Calculated properties

AlB₃P₂As₂ (Cmm2, #35) / PET-OMat-S (machine-learned potential) (remark: without LO-TO splitting) / highest zone-center phonon frequency 658 cm-1
Ru₃Ti (Pm-3m, #221) / GGA-PBEsol (remark: without LO-TO splitting) / highest zone-center phonon frequency 241 cm-1
Y2SiS (P4/mmm), on the lattice of Y2SiSe / PET-OMAD-S (machine-learned potential) (remark: without LO-TO splitting) / highest zone-center phonon frequency 280 cm-1
germanium ditelluride (GeTe₂) (P2₁/c, #14), at a pressure of 6 GPa / LDA (remark: without LO-TO splitting) / highest zone-center phonon frequency 235 cm-1
PoCl (C2/m), +2.25% biaxial strain in the (001) plane, other dimensions held / HSE06+D3(BJ) (remark: without LO-TO splitting) / highest zone-center phonon frequency 271 cm-1
GeC (P42/mnm), on the lattice of SiC / r²SCAN (remark: without LO-TO splitting) / highest zone-center phonon frequency 983 cm-1
GaCuSc₂ (P4/mmm, #123) / PET-OMAD-S (machine-learned potential) (remark: without LO-TO splitting) / highest zone-center phonon frequency 260 cm-1
InGa5As3Sb3 (P3m1), +2.4% biaxial strain in the (0001) plane / GGA-PBEsol (remark: without LO-TO splitting) / highest zone-center phonon frequency 247 cm-1
Co₉TiTa₂ (P-3m1, #164), -3% (0001) biaxial strain / r²SCAN (remark: without LO-TO splitting) / highest zone-center phonon frequency 342 cm-1
PdS₆F₂ (C2/m, #12) / rVV10 (remark: without LO-TO splitting) / highest zone-center phonon frequency 501 cm-1
LaHO₂ (P2₁/m, #11) / r²SCAN (remark: without LO-TO splitting) / highest zone-center phonon frequency 3798 cm-1
W₃VN₄ (Amm2, #38) / PET-OMAD-S (machine-learned potential) (remark: without LO-TO splitting) / highest zone-center phonon frequency 594 cm-1
WC-type ZrSe (P-6m2, #187) / HSE06 (remark: without LO-TO splitting) / highest zone-center phonon frequency 245 cm-1
silver indium telluride (AgInTe₂) (R3m, #160) / PET-OMAD-S (machine-learned potential) (remark: without LO-TO splitting) / highest zone-center phonon frequency 185 cm-1; vs measured: AgInTe2 (I-42d): highest zone-centre phonon 168 cm⁻¹ (far-infrared reflectivity)
VCuRh₂ (Fm-3m, #225) / PET-MAD-S 1.6 (machine-learned potential) (remark: without LO-TO splitting) / highest zone-center phonon frequency 219 cm-1
Nb₃AsP₂ (P-6m2, #187) / PET-OMat-S (machine-learned potential) (remark: without LO-TO splitting) / highest zone-center phonon frequency 389 cm-1
copper metavanadate (CuV₂O₆) (P-1, #2), -0.5% axial strain in the [001] direction / MACE-MPA-0+D3(BJ) (machine-learned potential) (remark: without LO-TO splitting) / highest zone-center phonon frequency 839 cm-1
2H-silver / GFN1-xTB (tight binding) (remark: without LO-TO splitting) / highest zone-center phonon frequency 160 cm-1
Sn₂Zn (C2/m, #12) / LDA (remark: without LO-TO splitting) / highest zone-center phonon frequency 147 cm-1
Al₂In₃PSb₄ (R3m, #160), +1% (0001) biaxial strain / GGA-PBEsol (remark: without LO-TO splitting) / highest zone-center phonon frequency 408 cm-1
HgNa₂SiS₄ (I-42m, #121) / HISS (remark: without LO-TO splitting) / highest zone-center phonon frequency 553 cm-1
Sc₂SiGeO₇ (Cm, #8), -0.75% (001) biaxial strain / r²SCAN (remark: without LO-TO splitting) / highest zone-center phonon frequency 1110 cm-1
SiAsS (P-1, #2) / HSE06+D3 (remark: without LO-TO splitting) / highest zone-center phonon frequency 558 cm-1
B₄CO₄ (I-4, #82), at a pressure of 2.5 GPa / r²SCAN (remark: without LO-TO splitting) / highest zone-center phonon frequency 1184 cm-1